InGaP2 in P3m1 (+0.75% biaxial strain in the (0001) plane) was studied in AM05, where its electron band mass equals 0.09 m_0. Experimentally, InGaP2 (alloy, F-43m) has an electron mass of 0.092 m_e (film, optically detected cyclotron resonance).